## K2PdS2 (space group Immm)
DFT-r2SCAN results
elastic Debye temperature: 278.7 K

## LiICl$_{2}$ (space group #194)
SOGGA11 results
mean electron effective mass: 0.83 electron masses

## Al$_{3}$ReZr$_{3}$Si$_{2}$ (space group #189)
DFT-HSE06 results
formation energy: -0.7 eV per atom

## InY$_{3}$S$_{6}$ (space group #36), in the Bi$_{3}$InS$_{6}$ lattice
DFT-r2SCAN results
remark: doubtful
hole mass (harmonic mean over directions): 0.836 m_e

## Zn$_{2}$Ta$_{2}$C (space group #166)
r2SCAN+SOC results
density of states within about 0.2 eV of the Fermi level: 0.329 states/eV per atom

## Ni$_{5}$Ti (space group #216)
SOGGA results
density of states within about 0.2 eV of the Fermi level: 1.160 states/eV per atom

## SnHgF$_{6}$ (space group #148)
QSGW results
computed band gap: 7.6 eV

## Sn$_{5}$Ge$_{10}$Pb (space group #156), (0001) plane strained biaxially by -2%
DFT-r2SCAN results
remark: doubtful
energy relative to the unstrained cell: 9.357 meV/atom

## tetragonal WBaO$_{4}$, uniaxial strain ε = -3.6% along [001]
DFT-PBEsol results
computed smallest direct gap: 4.601 eV

## TaPb$_{2}$ScO$_{6}$ (space group #87), pressure: 6 GPa
DFT-r2SCAN results
enthalpy relative to the Fm-3m structure: -20.07 meV/atom

## CsSe$_{3}$ (space group #2), uniaxial ε_[001] = +2.4%, ε$_{⊥}$ = 0
DFT-PBEsol results
hole mass (harmonic mean over directions): 1.940 m_e

## RuSc$_{6}$Te$_{2}$ (space group #189)
MACE-MPA-0 (machine-learned potential) results
formation energy: -0.7 eV per atom

## CuCoRu$_{2}$Ta$_{4}$ (space group #38)
DFT-r2SCAN results
density: 14.26 g/cm³
mean distance to the nearest neighbour: 2.678 Å
lattice constant a: 3.092 Å
lattice constant b: 6.330 Å
lattice constant c: 12.47 Å
mean distance from the Ta site to its 14 nearest neighbours: 2.887 Å

## AlCuNi (space group #74), pressure: 6 GPa
DFT-HSE06 results
remark: doubtful: the k-mesh, or the interpolation on it, may be too coarse
density of states within about 0.2 eV of the Fermi level: 0.374 states/eV per atom

## GaFe$_{3}$N (space group #63)
DFT-HSE06 results
net magnetic moment: 1.9 μB per atom

## Ir2RhCo4Ni (space group P4/mmm)
DFT-r2SCAN results
remark: doubtful
lowest optical phonon at the zone centre (negative if imaginary): 99.43 cm⁻¹

## NbKO$_{3}$ (space group #99)
DFT-PBEsol results
volume: 13 Å³ per atom
observed: volume = 12.98 Å³/atom (diffraction)

## ordered Cs$_{2}$AuP$_{0.5}$As$_{0.5}$ (space group #38)
PET-OMat-S+D3(BJ) (machine-learned potential) results
lowest optical phonon at the zone centre (negative if imaginary): 30.46 cm⁻¹

## Al$_{2}$Cr$_{3}$NbC$_{2}$ (space group #156)
PET-OMat-S (machine-learned potential) results
bulk modulus: 157 GPa

## SnHg3Se4 (space group I-42m), +2% uniaxial strain along [100]
PBEsol+D3(BJ) results
computed smallest direct gap: 1.053 eV

## Bi$_{2}$Se$_{2}$Te (space group #160), (0001) plane strained biaxially by +1%
GW (G₀W₀@PBE) results
computed band gap: 0.6 eV
observed: unstrained Bi2Se2Te (alloy, R-3m): band gap = 0.25 eV (ARPES at 10-80 K)

## MnHf$_{4}$ (space group #87), in the Ta$_{4}$Mn lattice
DFT-PBEsol results
density of states within about 0.2 eV of the Fermi level: 0.918 states/eV per atom
shear modulus (Hill average): 72.38 GPa
Young's modulus (Hill average): 194.6 GPa
elastic constant C11: 308.0 GPa
elastic constant C12: 163.3 GPa
elastic constant C13: 150.9 GPa

## Rh$_{5}$IrWTa (space group #38)
DFT-PBEsol results
volume: 14 Å³ per atom

## Ag$_{4}$Au$_{2}$Pt (space group #65)
DFT-PBEsol results
formation energy: 0.0 eV per atom

## PtSr$_{2}$I (space group #11)
DFT-PBEsol results
volume: 32 Å³ per atom

## C$_{18}$H$_{8}$N$_{4}$Se$_{2}$ (space group #12), pressure: 1 GPa
TASK results
density of states within about 0.4 eV of the Fermi level: 0.123 states/eV per atom

## SnTi$_{3}$N (space group #63)
DFT (LDA) results
remark: doubtful: it includes the strain energy of another functional's geometry
formation energy: -1.2 eV per atom

## AlNi$_{3}$Si$_{2}$ (space group #123), pressure: 2.5 GPa
r2SCAN-L results
volume: 11 Å³ per atom

## Mo3ReS6Te2 (space group Cm), at 4 GPa
r2SCAN+D3(BJ) results
longest distance from Re to its first shell of neighbours: 2.378 Å
change in volume: -6.874 %

## ordered AgAl$_{0.5}$In$_{0.5}$S$_{0.5}$Te$_{1.5}$ (space group #1)
DFT-HSE06 results
volume: 30 Å³ per atom

## Zr2Pt2GaBi (space group I-42d)
PET-OMAD-S (machine-learned potential) results
bulk modulus: 135 GPa

## ZnNaF$_{3}$ (space group #161)
DFT-PBEsol results
volume: 12 Å³ per atom
observed: ZnNaF3 (Pnma): volume = 11.72 Å³/atom (293 K, diffraction)